DFT results

Q: What does r2SCAN+U give for CoFeO(PO4) (C2/c)?
A: The volume is 11 Å³/atom.
When CoFeO(PO4) (Pnma) is measured, the volume is 10.90 Å³/atom (diffraction).

Task: estimate the r2SCAN+rVV10 result for monoclinic C3 I1 N1 (P21/m, no. 11).
Answer: volume 21 Å³/atom

Q: What does DFT-r2SCAN give for tetragonal Ba1 O6 Ta2 (P4/mmm, no. 123)?
A: The volume is 14 Å³/atom.

Task: estimate the DFT-r2SCAN result for trigonal C1 N1 Ta3 (P3m1, no. 156).
Answer: volume 13 Å³/atom

Task: estimate the DFT-r2SCAN result for cubic Co4 Fe7 Si5 (P-43m, no. 215).
Answer: volume 11 Å³/atom

Q: What does r2SCAN+U give for monoclinic Cs2 Fe1 O4 Ti1 (C2, no. 5)?
A: The volume is 23 Å³/atom.

Q: What does DFT-PBE give for Cs2LuInBr6 (P21/c)?
A: The volume is 41 Å³/atom.

Q: What does DFT-r2SCAN give for Mn3Sb2As (C2/c)?
A: The volume is 20 Å³/atom.

Task: estimate the r2SCAN+U result for tetragonal Ba2 Fe1 O6 Te1 (I4/mmm, no. 139).
Answer: volume 14 Å³/atom

Q: What does DFT-r2SCAN give for tetragonal Cu1 I1 Mn1 Se1 (P4/nmm, no. 129)?
A: The volume is 26 Å³/atom.

Task: estimate the DFT-r2SCAN result for orthorhombic Cr2 F1 H6 Rb1 (Cmc21, no. 36).
Answer: volume 14 Å³/atom

Task: estimate the DFT-r2SCAN result for trigonal Ba1 Mn1 Na2 O8 V2 (P-3, no. 147).
Answer: volume 14 Å³/atom

Task: estimate the DFT-r2SCAN result for hexagonal B4 Co9 Ni2 U3 (P6/mmm, no. 191).
Answer: volume 12 Å³/atom

Q: What does DFT-r2SCAN give for K2BiNbO6 (Ima2)?
A: The volume is 14 Å³/atom.

Task: estimate the r2SCAN+rVV10 result for tetragonal As4 Ba2 Mn2 Sn1 (P-4m2, no. 115).
Answer: volume 26 Å³/atom

Q: What does DFT-PBE give for hexagonal Ni3 Th7 (P63mc, no. 186)?
A: The volume is 26 Å³/atom.
When Ni3 Th7 (P63mc) is measured, the volume is 26.23 Å³/atom (diffraction).

Q: What does DFT-r2SCAN give for Bi2B3O6(PO4) (C2)?
A: The volume is 12 Å³/atom.

Task: estimate the DFT-PBE result for hexagonal In1 Rh1 Tb1 (P-62m, no. 189).
Answer: volume 22 Å³/atom
Experimentally, it has a volume of 21.02 Å³/atom (diffraction).

Q: What does DFT-HSE06 give for tetragonal Au1 C2 Cs1 (P4/mmm, no. 123)?
A: The volume is 31 Å³/atom.

Task: estimate the DFT-r2SCAN result for orthorhombic K1 O3 Ru1 (Cmcm, no. 63).
Answer: volume 13 Å³/atom

Task: estimate the DFT-PBE result for tetragonal Cu3 Li1 O3 (P4/mmm, no. 123).
Answer: volume 10 Å³/atom

Task: estimate the DFT-r2SCAN result for cubic Bi1 Li1 Ni1 (F-43m, no. 216).
Answer: volume 18 Å³/atom

Task: estimate the DFT-r2SCAN result for trigonal Al4 Ba1 Eu1 O8 (P-31m, no. 162).
Answer: volume 14 Å³/atom

Q: What does DFT-r2SCAN give for NaTlZn2F6 (Pmc21)?
A: The volume is 13 Å³/atom.

Q: What does DFT-r2SCAN give for tetragonal Ba3 C1 O5 (I4/mcm, no. 140)?
A: The volume is 15 Å³/atom.

Q: What does r2SCAN+U give for monoclinic Fe1 O3 Ra1 (C2/m, no. 12)?
A: The volume is 14 Å³/atom.

Task: estimate the DFT-r2SCAN result for YOF (I-4m2).
Answer: volume 18 Å³/atom
When YOF (R-3m) is measured, the volume is 13.10 Å³/atom (diffraction).

Q: What does r2SCAN+rVV10 give for SrPtSb-type BaPtAs (ISPIN = 1)?
A: The volume is 26 Å³/atom.

Task: estimate the DFT-PBE result for orthorhombic Bi1 Eu1 I1 O2 (Cmcm, no. 63).
Answer: volume 23 Å³/atom

Task: estimate the DFT-r2SCAN result for cubic Cr (Im-3m, no. 229) (ISPIN = 1).
Answer: volume 11 Å³/atom
Experiment gives Cr (Im-3m) a volume of 11.99 Å³/atom (diffraction).

Q: What does DFT-PBE give for cubic Ca1 H2 (Fm-3m, no. 225)?
A: The volume is 13 Å³/atom.
As measured, Ca1 H2 (Pnma) has a volume of 11.98 Å³/atom (diffraction).

Q: What does r2SCAN+rVV10 give for monoclinic Au1 Ba1 F1 Te1 (P21/m, no. 11)?
A: The volume is 24 Å³/atom.